Within r2SCAN0, cubic Sc2O3 [Ia-3] is found to have a calculated band gap Eg of 6.9 eV. When it is measured, the band gap is 6.0 eV (approximate).
Within r2SCAN0, K3Sc(BO3)2 [No. 164] (remark: without LO-TO splitting) is found to have a highest-frequency Γ mode without LO–TO splitting of 1238 1/cm.
ScSb3Te6 [No. 166] was studied in strained cells' stresses (r2SCAN+rVV10), where its longitudinal elastic constant supplied to AMSET equals 55 GPa.
Within Boltzmann equation in r2SCAN, delafossite CuScO2 [No. 166] is found to have a Wigner coherence term as a fraction of the total lattice thermal conductivity at 300 K (r2SCAN, Boltzmann transport) of 0.67 %, a κL,max/κL,min (r2SCAN, 300 K) of 1.5, a κ_lat along the lowest-conductivity axis (T = 300 K, r²SCAN) of 19.24 W/m·K, a r2SCAN average phonon linewidth-to-frequency ratio at 300 K of 1.6 % and a r2SCAN BTE lattice thermal conductivity at 300 K, averaged over x, y and z of 22.44 W/m·K.
Within r2SCAN, the (30-2) surface of Sc2Ti3Si4 [P21/c] is found to have a work function Φ of 3.9 eV.
Within r2SCAN+rVV10, BiTa3O9 [Pnma] is found to have a shear modulus μ of 104 GPa and an E-modulus of 259 GPa.
Within r2SCAN+U, the (11-23) surface of delafossite CuRhO2 [R-3m] is found to have a specific surface energy of 1.7 J m-2.
Ta4Ru [R-3m] was studied in r2SCAN, where its root mean square Fermi velocity equals 5.81 10⁵ m/s, its plasma frequency ωp along a equals 5.44 eV, its plasma frequency along the b axis equals 5.44 eV and its c-axis plasma energy ħω_p equals 4.67 eV.
Within Boltzmann equation in r2SCAN+U, SrCaMn(PO4)2 [No. 2] (remark: without scattering by spins) is found to have a κ_lat anisotropy ratio (max/min) at 300 K from BTE calculations using r2SCAN with a Hubbard U correction of 1.26, a smallest principal value of the lattice thermal conductivity tensor at 300 K from the Boltzmann transport equation with r²SCAN+U of 1.58 W/m·K and an average lattice thermal conductivity at 300 K (r2SCAN+U) of 1.78 W/m·K.
Within r2SCAN, the (001) surface of Y4Ga2O [No. 64] is found to have a work function Φ of 2.4 eV.
Within r2SCAN, CaRhIn4 [No. 51] is found to have a net spin moment of 0.0 Bohr magnetons per atom.
Within r2SCAN, the (100) surface of Ta3Nb7 [No. 12] is found to have a specific surface energy of 2.6 J m-2.
Within linear response in r2SCAN, Ta3Mo5 [No. 71] is found to have an electron-phonon coupling constant of 0.21.
Within r2SCAN+D4, GeSeS [No. 14] is found to have a theoretical density of 3.83 g/cm3 and an energy relative to competing phases of 16 meV per atom. Experimentally, GeSeS (α) has a density of 4 g/cm³.
Within r2SCAN+rVV10, Ni5SbTe2 [No. 139] is found to have a theoretical density of 8.25 g/cm3, an energy relative to competing phases of -9 meV per atom, a cohesive energy of 4.20 eV/atom and a N(EF) of 0.64 per eV per atom.
The (22-1) surface of Cd2Sb2AsI [No. 15] was studied in r2SCAN+rVV10, where its specific surface energy equals 0.5 J m-2.
Fe2TiO5 [C2/c] was studied in r2SCAN, where its calculated min. direct gap equals 1.77 eV. Experimentally, Fe2TiO5 (alloy, Cmcm) has a smallest direct gap of 2.16 eV (diffuse reflectance).
BiS2 [No. 12] (temperature: 600, bands: hse06, doping: 19) was studied in Boltzmann transport with scattering in proportion to the density of states (r2SCAN's bands fitted to HSE06's, with spin-orbit coupling), where its thermopower at n = 10¹⁹ cm⁻³ and T = 600 K with a scattering rate proportional to the density of states equals -243 uV/K and its Seebeck coefficient at 600 K and a hole concentration of 10¹⁹ cm⁻³ (scattering rate proportional to the DOS) equals 343 uV/K.
Ca3GaAs3 [No. 62] was studied in r2SCAN, where its V/N equals 24 Å^3/atom.
Within HSE06, Y2CrSbO7 [No. 74] (temperature: 300) (remark: without scattering by spins) is found to have a highest principal lattice thermal conductivity at 300 K from the Peierls–Boltzmann equation with the HSE06 hybrid functional of 3.60 W/m·K, a mean phonon thermal conductivity κph at 300 K for isotopically pure material (Boltzmann transport, HSE06) of 3.17 W/m·K, a κph(300 K) along a from HSE06 Boltzmann transport calculations of 2.73 W/m·K, a κph,b (300 K, HSE06 BTE) of 3.60 W/m·K and a phonon thermal conductivity along c at 300 K from Boltzmann transport calculations with the HSE06 hybrid functional of 3.17 W/m·K.
MgAl2SnN4 [I-42m] was studied in r2SCAN, where its lattice thermal conductivity along the most conductive direction at 300 K (BTE, r2SCAN) equals 78.98 W/m·K and its lattice thermal conductivity enhancement on isotopic purification at 300 K (r2SCAN) equals 10.4 %.
Sn2SeS [No. 26] was studied in r2SCAN+rVV10, where its K0 equals 32 GPa.
kesterite-type Cu2ZnSnSe4 was studied in r2SCAN, where its ΔEf equals -0.5 eV/atom. As measured, Cu2ZnSnSe4 (I-4) has a formation enthalpy of -392 kJ/mol (calorimetry of direct synthesis from the elements).
Within HSE06, Ga3PSe3 [No. 31] is found to have a HSE06 electron effective mass along the lightest direction of 0.15 m_e, a largest principal electron effective mass (HSE06) of 0.23 m_e, a smallest HSE06 direct gap between the first and second conduction bands near the band edge of 0.29 eV, an assured HSE06 conduction-band complexity factor of 0.9, an assured conduction-band density of states effective mass at the HSE06 level of 0.16 m_e and a smallest HSE06 direct gap between the first and second conduction bands near the band edge (up to 5 eV) of 0.29 eV.